Computed values

With MACE-MPA-0+D3(BJ) (machine-learned potential), we obtain for orthorhombic C2HCl5 (No. 62) (+1.6% uniaxial strain along [001]) a cell volume per atom of 22 Å^3/atom.

Calculations on orthorhombic Ta2PdPtGe2 (No. 26) with MACE-MPA-0 (machine-learned potential) yield a cell volume per atom of 16 Å^3/atom.

As measured, La4In5S13 (Pbam) has a volume of 23.38 Å³/atom (diffraction). Calculations on La4In5S13 (Pbam) with GGA-PBEsol yield a cell volume per atom of 23 Å^3/atom.

Calculations on tetragonal LaZn3Al (No. 107) (+0.8% uniaxial strain along [110]) with r²SCAN yield a cell volume per atom of 20 Å^3/atom.

With r²SCAN, we obtain for LuAl2GaN4 (Cmmm) a cell volume per atom of 10 Å^3/atom.

With r2SCAN+rVV10, we obtain for PdCo3SiGe3 (Cm) a cell volume per atom of 13 Å^3/atom.

Calculations on trigonal PdAuSn2 (No. 164) (at 2 GPa) with HSE06 yield a cell volume per atom of 21 Å^3/atom.

With PET-MAD-S 1.6 (machine-learned potential), we obtain for NbWMn4 (P-3m1) a cell volume per atom of 12 Å^3/atom.

Experimentally, C18H10Cl2O2S2 (P21/c) has a volume of 11.04 Å³/atom (130 K, diffraction). With r2SCAN+D3(BJ), we obtain for monoclinic C18H10Cl2O2S2 (No. 14) a cell volume per atom of 11 Å^3/atom.

Measurements on TiC (Fm-3m) find a volume of 10.13 Å³/atom (diffraction). With GGA-PBEsol, we obtain for zinc-blende TiC (F-43m) a cell volume per atom of 13 Å^3/atom.

With GGA-PBEsol, we obtain for orthorhombic NaSe (No. 64) a cell volume per atom of 23 Å^3/atom.

With HSE06+D3, we obtain for LiTlBr2Cl2 (Cm) a cell volume per atom of 27 Å^3/atom.

With GGA-PBEsol, we obtain for orthorhombic Ta2Co2AlAs (No. 43) a cell volume per atom of 15 Å^3/atom.

With r2SCAN+rVV10, we obtain for hexagonal Sc3CoGa3Ge2 (No. 189) a cell volume per atom of 16 Å^3/atom.

With r2SCAN+D3(BJ), we obtain for Pt3SSe5 (P31m) (+1% uniaxial strain along [11-20]) a cell volume per atom of 21 Å^3/atom.

With r²SCAN, we obtain for tetragonal Ca3ScAu4 (No. 123) (-3% biaxial strain in the (001) plane) a cell volume per atom of 22 Å^3/atom.